DFT results

As measured, Na3ScF6 (P21/c) has a volume of 13.20 Å³/atom (diffraction).
Task: estimate the r2SCAN meta-GGA result for monoclinic sodium hexafluoroscandate.
Answer: average volume per atom 12.8 Å³ per atom

Task: estimate the r2SCAN, from the Fermi surface result for Ta4CN3 [Pm-3m, cubic].
Answer: average Drude plasma frequency 9.66 eV

Q: What does r2SCAN meta-GGA give for the (010) facet of Li2Tl2GeTe4 [Fmm2, orthorhombic] (another cut) (remark: may be polar)?
A: The surface energy γ is 0.38 J/m^2.

Task: estimate the r2SCAN meta-GGA result for the (20-21) facet of Hf2ZrN [P63/mmc, hexagonal].
Answer: surface energy γ 1.92 J/m^2

Q: What does r2SCAN meta-GGA give for sodium orthothioborate (Na3BS3) [C2/c, monoclinic]?
A: The D_calc is 2.05 g/cm³, the energy relative to competing phases is -64 meV atom⁻¹ and the E_coh per atom is 3.74 eV/atom.

Q: What does r2SCAN meta-GGA give for DyCu2Al [P63/mmc, hexagonal]?
A: The incompressibility is 95 GPa.

Q: What does r2SCAN+rVV10 give for LiCrBr4 [P2/c, monoclinic] (remark: the magnetic order is undecided)?
A: The maximum local moment m_max is 2.83 μ_B, the spontaneous magnetization is 0.23 T and the energy advantage of parallel spin alignment over the best alternative arrangement is 0.0 meV per magnetic atom.

Task: estimate the r2SCAN meta-GGA result for the (20-21) facet of beta-niobium subnitride [P-31m, trigonal].
Answer: work function Φ 3.39 eV

Task: estimate the HSE06 hybrid DFT result for AgCdAlTe3 [Cm].
Answer: calculated lowest direct bandgap 1.34 eV

Q: What does r2SCAN+rVV10 give for Ga2Al2SnSb2Se [Fmm2]?
A: The calculated E_gap is 0.56 eV.

Task: estimate the r2SCAN+U result for Cu3Mg2O5 [Cmmm, orthorhombic].
Answer: highest zone-centre vibrational wavenumber excluding the longitudinal-optical (LO) shift 746 cm⁻¹

In the lab, GdVO4 (I41/amd) shows a Néel temperature of 2.4 K (zircon type).
Q: What does r2SCAN+U linear response, Monte Carlo give for zircon-type gadolinium orthovanadate (transition: Néel)?
A: The linear-response Néel temperature TN is 2.0 K.